Calculated properties

Within DFT (r2SCAN), Hg2CoF6 (space group Pnnm) is found to have a net magnetic moment of 0.34 μB/atom.
Within rSCAN, LiF (space group Fm-3m, cubic) is found to have a volume of 8.1 Å³/atom. When it is measured, the volume is 8.17 Å³/atom (diffraction).
Within PBE+U, FeLi2NaO3 (space group P42/mnm, tetragonal) is found to have a net magnetic moment of 0.00 μB/atom.
Within DFT (r2SCAN), rock-salt CaS (pressurized to 0.5 GPa) is found to have a lattice constant a of 5.689 Å, a density of 2.602 g/cm³, a mean distance to the nearest neighbour of 2.844 Å, a shortest distance from S to its first shell of neighbours of 2.844 Å, a longest distance from S to its first shell of neighbours of 2.844 Å and a change in volume of -0.793 %. Experiment gives CaS (Fm-3m) at ambient pressure a = 5.695 Å (powder, 298 K). Experiment gives CaS (rock salt, Fm-3m) at ambient pressure a density of 2.602 g/cm³ (298 K, X-ray density).
Within PET-MAD-S 1.6 (machine-learned potential), Ga2MgGeN4 (space group I-4, tetragonal) is found to have a volume of 11.5 Å³/atom.
ordered In0.5Sc0.25Al0.25N (space group R3m, rhombohedral) was studied in PET-OMat-S (machine-learned potential), where its bulk modulus equals 186 GPa.
SnAl2CdO6 (space group P-3m1, trigonal) ((0001) plane strained biaxially by +1.5%) was studied in PBE0, where its computed band gap equals 1.02 eV.
Within DFT-PBEsol, TaCu3Te3Se (space group R3m, rhombohedral) ((10-10) plane strained biaxially by +1.2%) is found to have an energy relative to the unstrained cell of 1.015 meV/atom.
YCd2Ge2 (space group P-3m1) (on the lattice of YAl2Ge2) was studied in DFT-PBE, where its resistivity times mean free path, ρλ (along c) equals 13.91 10⁻¹⁶ Ω m².
MnLi2Cl4 (space group Fmmm, orthorhombic) was studied in DFT (LDA), where its largest spin moment on one atom equals 4.214 μB.
Within DFT-PBEsol, NbPt2Te6 (space group C2/m) is found to have a volume of 25.5 Å³/atom.
Within optB88-vdW, Sn6Mn6Y (space group P6/mmm, hexagonal) (lattice parameters set to ZrMn6Sn6 values) (remark: doubtful: the average over energy may be far from the value at the Fermi level itself, and can even change the other way) is found to have a density of states within about 0.4 eV of the Fermi level of 0.581 states/eV per atom and a spin polarisation near the Fermi level of -5.89 %.
PbSn2Si (space group R3m, rhombohedral) (+1% axial strain in the [0001] direction) was studied in DFT (r2SCAN), where its mean transverse strain equals -0.188 %.
Mn3La2Ge2Si4 (space group Cmcm, orthorhombic) was studied in DFT-PBE, where its formation energy equals -0.40 eV/atom.
Ir2N (space group Fm-3m, cubic) was studied in DFT (r2SCAN), where its volume equals 12.7 Å³/atom.
Within PET-OMAD-S (machine-learned potential), Pt3Mg2O8 (space group P63mc, hexagonal) is found to have a bulk modulus of 135 GPa.